Calculated properties

Crystal	Symmetry	Case	Functional	Remark	Result	observed
ScTa2Ga4	I4/mmm	(101) surface, 12.6 Å film	DFT (PBEsol)	-	surface energy σ 1.78 J m-2	-
K5H3F2	C2/m	(110) surface, 14.6 Å film	DFT (PBEsol)	-	E_vac − E_CBM 0.86 eV	-
trigonal NiAuSnSb	P3m1, trigonal	-	HSE06 hybrid DFT	-	density of states within about 0.2 eV of the Fermi energy 0.340 states/eV per atom; average band velocity magnitude at EF 8.861 10⁵ m/s	-
tetragonal MgPd₉Cu₂	P4/mmm, tetragonal	Cu-site Ag (Ag_Cu), 1/8 substitution	r2SCAN meta-GGA	-	density of states within about 0.4 eV of the Fermi energy 0.847 states/eV per atom	-
ZnInGa	C2/m	-	DFT (PBEsol)	-	calculated Eg 0.00 eV	-
triclinic NbReS₄	P1̄, triclinic	-	rev-vdW-DF2	-	density of states within about 0.4 eV of the Fermi energy 0.362 states/eV per atom	-
tetragonal Sc₄TiAs₅ (110) surface	I4/m, tetragonal	slab thickness = 11.9 Å	SCAN+rVV10	-	density of states within about 0.2 eV of the Fermi energy 0.292 states/eV per atom	-
rhombohedral Cr₂HfZrN₄	R3m, rhombohedral	-	DFT (PBEsol)	-	formation energy from the elements -1.18 eV atom⁻¹	-
monoclinic Rb₅H₃Cl₂ (100) surface	C2/m, monoclinic	slab thickness = 18.7 Å	HSE03	-	E_vac − E_CBM 0.70 eV	-
monoclinic La₂Si₂O₇	C2/m, monoclinic	-	DFT (PBEsol)	-	volume 14.5 Å^3/atom	La2Si2O7 (P-1): volume = 13.17 Å³/atom (diffraction)
In4AsSb3	P-1	neutral In-on-Sb antisite (site 1 of 2), 32-atom cell, from the pure elements	r2SCAN meta-GGA	-	formation energy E_f 0.00 eV	-
ScCu2Ag3	Imm2	-	PET-MAD-S 1.6 (machine-learned potential)	-	formation energy from the elements -0.10 eV atom⁻¹	-
hexagonal MoPt₅	P6̄2m, hexagonal	-	DFT (PBEsol)	-	volume 15.0 Å^3/atom	-
Ti3InS6	R-3	-	GFN1-xTB (tight binding)	-	density of states within about 0.4 eV of the Fermi energy 1.870 states/eV per atom	-
CuNb2O6	P-1	(100) surface, 3.6 Å film	HLE16	not the ground state	ionization potential (IP) 8.23 eV	-
monoclinic Cs₂SiS₃	C2/m, monoclinic	neutral S-on-Si antisite (S_Si), 36-atom simulation cell, with respect to the elemental phases	r²SCAN+rVV10	-	formation energy E_f 3.95 eV	-
tetragonal Y₅PdIn₄ (110) surface	P4/mmm, tetragonal	slab thickness = 7.4 Å	HISS	doubtful: it includes the strain energy of another functional's geometry	surface energy σ 0.98 J m-2	-
trigonal Ga₅AlP₅As	P3m1, trigonal	neutral As-on-Ga antisite (As_Ga) (site 3 of 5), 48-atom simulation cell, with respect to the elemental phases	DFT-LDA	-	formation energy E_f 2.16 eV	-
rhombohedral KRhSe₂ (112̄0) surface	R3m, rhombohedral	slab thickness = 7.7 Å	HSE06 hybrid DFT	-	E_vac − E_CBM 2.95 eV	-
ScSbSe₃	-	free-standing 2D crystal	SOGGA	-	E_vac − E_CBM 4.53 eV	-
BeAl2SiN4	I-42m	Sn substituting for Al, 1 in 16	DFT-LDA	doubtful: it includes the strain energy of another functional's geometry	energy of substitution 5.72 eV	-
orthorhombic InGaSe₂	Pmn2₁, orthorhombic	-	DFT (PBEsol)	-	incompressibility 35 GPa	-
Ca4Bi2O	I4/mmm	Se substituting for O, 1 in 5	DFT (PBEsol)	-	calculated maximum bandgap in the neighbourhood of the Fermi energy 0.775 eV; calculated E_LUMO − E_HOMO 0.775 eV	-
orthorhombic NbRhNi (100) surface	Amm2, orthorhombic	slab thickness = 17.3 Å	r²SCAN+rVV10	-	density of states within about 0.2 eV of the Fermi energy 0.639 states/eV per atom	-